TPSS gives EuLuCl6 (P-6) a net moment of 0.75 μB per atom.
rVV10 predicts that Ge<sub>2</sub>Sc<sub>2</sub>Te<sub>5</sub> (P-3m1) has a density of 5.414 g/cm³, a mean distance to the nearest neighbour of 2.957 Å, a lattice constant a of 4.235 Å, a lattice constant c of 17.25 Å and a mean distance from the Sc site to its 6 nearest neighbours of 2.987 Å.
DFT-PBE gives lithium magnesium indium oxide (LiMg<sub>6</sub>InO<sub>8</sub>) (P4/mmm) an energy of formation of -2.43 eV per atom.
DFT-PBE gives θ-Al2O3 (C2/m) (-1% biaxial strain in the (001) plane) a lattice constant a of 11.81 Å, a lattice constant b of 2.912 Å, a lattice constant c of 5.698 Å, a density of 3.561 g/cm³, a mean distance to the nearest neighbour of 1.796 Å and a shortest distance from O to its first shell of neighbours of 1.763 Å. Measurements on Al2O3 (C2/m) find a = 11.86, c = 5.63 Å (powder, X-ray diffraction, on the paper's own axes). Measurements on unstrained Al2O3 (θ, C2/m) find a density of 3.56 g/cm³ (293 K).
DFT-PBEsol gives W2Mo2SeTe7 (Pm) a density of states within about 0.4 eV of the Fermi level of 0.305 states/eV per atom.
PET-OMat-S (machine-learned potential) predicts that Fe3Pt2Co3 (P-4m2) has a volume of 12.6 Å³ per atom.
DFT-PBE gives cobalt platinum nickel silicide (Co<sub>2</sub>PtNiSi<sub>4</sub>) (Pm) (shear strain of +6.75% between the [100] and [010] directions) a density of states within about 0.2 eV of the Fermi level of 0.282 states/eV per atom, an energy relative to the unstrained cell of 21.59 meV/atom and a shear stress of 7.888 GPa.
DFT (LDA) predicts that TaSiC2 (P3m1) has a density of states within about 0.4 eV of the Fermi level of 0.371 states/eV per atom.
DFT-PBEsol gives a 2D sheet of HfSTe (+0.5% in-plane biaxial strain) a lowest optical phonon at the zone centre (negative if imaginary) of 93.45 cm⁻¹.
DFT (LDA) predicts that GaAl3P2As2 (Pm) has a hole mass (harmonic mean over directions) of 0.247 m_e.
MACE-MPA-0 (machine-learned potential) predicts that palladium ruthenium nickel germanide (Pd<sub>2</sub>RuNiGe<sub>2</sub>) (P-6m2) has a shear modulus (Hill average) of 22.75 GPa, a Young's modulus (Hill average) of 65.29 GPa, an elastic constant C11 of 229.3 GPa, an elastic constant C12 of 201.2 GPa, an elastic constant C13 of 119.0 GPa and an elastic constant C33 of 200.5 GPa.
PET-OMat-S (machine-learned potential) gives thorium indium telluride (ThInTe) (P4/nmm) a shear modulus (Hill average) of 29.46 GPa, a Young's modulus (Hill average) of 76.70 GPa, an elastic constant C11 of 95.90 GPa, an elastic constant C12 of 68.67 GPa, an elastic constant C13 of 44.08 GPa and an elastic constant C33 of 83.67 GPa.
WC predicts that lithium molybdenum fluoride (Li<sub>3</sub>MoF<sub>6</sub>) (Fm-3m) (P = 15 GPa) has a largest spin moment on one atom of 2.375 μB.
DFT-r2SCAN gives L12 Ni<sub>3</sub>Ge a volume of 11.1 Å³ per atom.
DFT-PBEsol predicts that Fe<sub>2</sub>BaP<sub>2</sub>I<sub>2</sub> (Immm) has a longest distance from P to its first shell of neighbours of 2.091 Å.
optB88-vdW gives Ag2CuSn (P3m1) (at 8 GPa) a density of states within about 0.4 eV of the Fermi level of 0.319 states/eV per atom.
DFT-PBEsol gives TaNb3N4 (C2) a volume of 10.7 Å³ per atom.
WC predicts that the Mn-Fe compound MnFe<sub>2</sub> (C2/m) has a net moment of 0.00 μB per atom.
LAK gives the Ta-Ti-Ru compound TaTiRu<sub>2</sub> (P4/mmm) a density of states within about 0.2 eV of the Fermi level of 0.601 states/eV per atom and a mean Fermi velocity of 3.438 10⁵ m/s.
MS2 predicts that the Co-Cu compound Co<sub>2</sub>Cu (P-3m1) has a density of states within about 0.2 eV of the Fermi level of 0.756 states/eV per atom, a mean Fermi velocity of 3.645 10⁵ m/s, a spin polarisation near the Fermi level of -57.23 % and a largest spin moment on one atom of 1.744 μB.
PBE+D3 gives mercury bismuth oxide (HgBiO<sub>2</sub>) (P2<sub>1</sub>/m) a density of states within about 0.2 eV of the Fermi level of 0.096 states/eV per atom.
CHGNet 0.3.0+D3(BJ) (machine-learned potential) predicts that tetragonal BaTiO3 (P4mm) has a volume of 13.1 Å³ per atom. Experiment gives BaTiO3 (P4mm) a volume of 12.81 Å³/atom (298 K, diffraction).
DFT-PBE predicts that calcium titanium oxide (R3m) has a density of 3.784 g/cm³, a mean distance to the nearest neighbour of 1.985 Å, a lattice constant a of 5.492 Å, a lattice constant c of 6.853 Å and a mean distance from the Ca site to its 12 nearest neighbours of 2.780 Å. Experiment gives CaTiO3 (perovskite, Pnma) a density of 4.01 g/cm³ (specific gravity).
DFT-PBEsol gives hafnium zirconium nitride (HfZrN<sub>2</sub>) (Pmmn) (biaxial ε<sub>∥</sub> = -2%, (001) plane) a density of states within about 0.2 eV of the Fermi level of 0.235 states/eV per atom, an energy relative to the unstrained cell of 18.22 meV/atom and a mean in-plane stress, positive in tension of -13.01 GPa.
DFT-PBEsol predicts that Bi2FeAlO6 (R3) (+3% biaxial strain in the (0001) plane, other dimensions held) (remark: not the ground state; doubtful: two programs disagree under PBEsol) has a mean electron mass of 5.15 electron masses.
DFT-PBEsol gives ZrTiSiGe (Pmm2) an energy of formation of -0.61 eV per atom.
PET-OMat-S (machine-learned potential) gives Hf<sub>5</sub>C<sub>2</sub>N<sub>3</sub> (I4/mmm) (remark: without LO-TO splitting) a top optical phonon of 604 cm⁻¹.
DFT-PBE gives pyrochlore lutetium stannate (remark: doubtful: it includes the strain energy of another functional's geometry) an energy of formation of -2.39 eV per atom.
DFT-PBE gives scandium yttrium aluminum nitride (ScY<sub>2</sub>AlN<sub>4</sub>) (P4mm) (with the lattice vectors of ScIn<sub>2</sub>AlN<sub>4</sub>) (remark: doubtful: the gap is so narrow that the bands may be crossed or inverted) a theoretical band gap of 0.03 eV.
PBEsol+D3 gives a 2D sheet of gallium(II) sulfide an electron affinity of 3.83 eV.
DFT-PBE gives titanium niobium aluminum carbide (Ti<sub>3</sub>NbAl<sub>2</sub>C<sub>2</sub>) (P-6m2) a density of states within about 0.4 eV of the Fermi level of 0.363 states/eV per atom.
DFT-PBEsol gives Tl3Al3P3SbAs2 (P31m) (at 2 GPa) a lattice constant a of 7.154 Å, a lattice constant c of 6.772 Å, a density of 5.856 g/cm³, a mean distance to the nearest neighbour of 2.445 Å, a shortest distance from P to its first shell of neighbours of 2.352 Å and a longest distance from P to its first shell of neighbours of 2.558 Å.